{"compound": "rock-salt titanium(IV) carbide", "space_group": "No. 225", "system": "external pressure of 6 GPa", "method": "MEAM (force field)", "V/N [A^3/atom]": 11, "experimental value": "TiC (Fm-3m) at ambient pressure: volume = 10.13 Å³/atom (diffraction)"}
{"compound": "monoclinic GeO2Zn", "space_group": "No. 12", "system": "external pressure of 3 GPa", "method": "HSE06@PBE", "calculated band gap [eV]": 2.5}
{"compound": "beta-quartz silicon(IV) oxide", "system": "+1.5% axial strain in the [1-100] direction", "method": "DFT (r2SCAN)", "remark": "doubtful", "harmonic average of the effective mass of holes over crystal directions [m_e]": 2.457}
{"compound": "trigonal S3SnZn2", "space_group": "No. 156", "method": "GLLB-SC", "harmonic average of the effective mass of holes over crystal directions [m_e]": 0.567}
{"compound": "gallium germanium telluride", "system": "2D form", "method": "DFT-PBE", "harmonic average of the effective mass of holes over crystal directions [m_e]": 1.388, "in-plane ⟨Y_2D⟩ [N/m]": 90.01}
{"compound": "tetragonal CCr2FeSn", "space_group": "No. 123", "method": "revPBE", "calculated band gap [eV]": 0.0}
{"compound": "trigonal AlAsB2Sb2", "space_group": "No. 156", "method": "DFT (r2SCAN)", "elastic stiffness constant C13 [GPa]": 34.21, "elastic stiffness constant C33 [GPa]": 213.3, "elastic stiffness constant C44 [GPa]": 56.31}
{"compound": "GeScSbTe4", "system": "sheet", "method": "hybrid DFT (HSE06)", "remark": "doubtful: the step to a band edge, which was taken from another method's bands, may not hold here", "E_vac − E_CBM [eV]": 3.2}
{"compound": "YLuAl2O6", "space_group": "P-3m1", "method": "DFT (LDA)", "m_e* [m_e]": 0.38}
{"compound": "trigonal B2GaN2Sb", "space_group": "No. 156", "method": "DFT-PBE", "average DOS within approximately ±0.2 eV of the Fermi level [states/eV per atom]": 0.152}
{"compound": "rhombohedral As8Te9", "space_group": "No. 166", "method": "DFT-PBE", "calculated band gap [eV]": 0.0}
{"compound": "trigonal SnTe4V", "space_group": "No. 156", "method": "DFT (r2SCAN)", "average DOS within approximately ±0.2 eV of the Fermi level [states/eV per atom]": 0.650, "spin polarization near E_F [%]": 53.97, "maximum atom-resolved spin moment [μ_B]": 1.895}